In experiments on ZnS (zinc blende, F-43m), the band gap is 3.68 eV (direct, bulk). We ran sX-LDA on rock-salt ZnS and found that its calculated bandgap is 0.6 eV.

When C4H6N2S2Pb in Pmmn is calculated with HSE06+D3, the calculated bandgap is 4.1 eV.

We ran HSE06 on YIrAl6 in P4/mmm and found that its calculated bandgap is 0.0 eV.

When Cs2KHS2O8 in C2/m (cell parameters taken from Cs2KHSe2O8) is calculated with HSE06, the calculated bandgap is 6.7 eV.

We ran HSE06 on AgAlPbO4 in I-4 and found that its calculated bandgap is 0.0 eV.

When KInI3 in R-3 is calculated with HSE06, the calculated bandgap is 1.2 eV.

As measured, MoN (phase not stated) has a band gap of 0 eV (a metal, no gap). We ran optB88-vdW on δ2-MoN and found that its calculated bandgap is 0.0 eV.

When B6P5As in Cm (+3.38% shear strain between [001] and [010]) is calculated with HSE06, the calculated bandgap is 1.6 eV.

Experiment gives unstrained In2O3 (corundum (α), R-3c) an optical gap of 3.7 eV. We ran mTASK on rhombohedral In2O3 (under +2.25% shear between [0001] and [1-100]) and found that its calculated bandgap is 2.7 eV.

When Mn4FeRu3Ni4Ga4 in P-43m (under uniaxial strain of +1.5% in the [111] direction) is calculated with HSE06, the calculated bandgap is 0.0 eV.

We ran r²SCAN on MnFeZrGe2 in I-4m2 and found that its calculated bandgap is 0.0 eV.

When NaLi2LaP2 in P-3m1 is calculated with M06-SX, the calculated bandgap is 1.3 eV.

We ran r²SCAN on Ag2SiTe3 in Cm (+6.75% shear strain between [100] and [010]) and found that its calculated bandgap is 0.0 eV.

We ran MS2 on Cs2KVBr6 in Fm-3m (spins ferromagnetic) and found that its calculated bandgap is 0.0 eV.

We ran GW (G0W0@HSE06) on LiOsF6 in R-3 and found that its calculated bandgap is 6.2 eV.

When 1T-Lu2CCl2 in P-3m1 is calculated with rev-vdW-DF2, the calculated bandgap is 0.8 eV.

We ran PBEsol on Pd2AuMg in P42/mmc (under uniaxial strain of +1.5% in the [110] direction) and found that its calculated bandgap is 0.0 eV.

We ran PBEsol on TlNiF3 in Pm-3m (cell parameters taken from TlPdF3) and found that its calculated bandgap is 0.4 eV.

We ran TPSS on ZrGe2O6 in P-31m and found that its calculated bandgap is 3.6 eV.

In experiments on C10H8 (P21/c), the band gap is 5.0 eV (lower end of the quoted range of measured gaps). We ran r2SCAN+D3(BJ) on C10H8 in P21/c and found that its calculated bandgap is 3.2 eV.

When Ba6Ni5O15 in R32 is calculated with PBEsol+DMFT, the calculated bandgap is 0.7 eV.

When RuFeCo4 in Pmmm is calculated with PBEsol+DMFT, the calculated bandgap is 0.0 eV.

We ran r²SCAN on In2Al4As5P in P3m1 (on the lattice of Ga2Al4As5P) and found that its calculated bandgap is 1.3 eV.

We ran PBEsol on LaY4Ga5 in P4/mmm and found that its calculated bandgap is 0.0 eV.

We ran HSE06+D3(BJ) on HfSn2Te6 in C2/m (under uniaxial strain of -0.5% in the [001] direction) and found that its calculated bandgap is 0.0 eV.

We ran r2SCANh on Cd3ZnHg2O6 in C2/c and found that its calculated bandgap is 1.7 eV.

When Au2CuSn4 in C2/m is calculated with PBEsol, the calculated bandgap is 0.0 eV.

Measurements on SrTe (Fm-3m) at ambient pressure find a smallest direct gap of 3.6 eV (optical spectroscopy). We ran HSE06 on B2 SrTe (at p = 3 GPa) and found that its calculated bandgap is 0.9 eV.

We ran HSE06 on TiTa2Mo in Fm-3m and found that its calculated bandgap is 0.0 eV.

Experiment gives unstrained Nb3In (Pm-3n) a band gap of 0 eV (a metal, no gap). When Nb3In in Pm-3n (+1% biaxial strain in the (001) plane) is calculated with SCAN, the calculated bandgap is 0.0 eV.

When CdSnMg2O4 in Pmm2 is calculated with MS0 (remark: doubtful: the gap is so narrow that the bands may be crossed or inverted), the calculated bandgap is 0.1 eV.

When Ti2NbTe4 in C2/m ((001) in-plane biaxial strain of +2.25%) is calculated with PBEsol+DMFT, the calculated bandgap is 0.0 eV.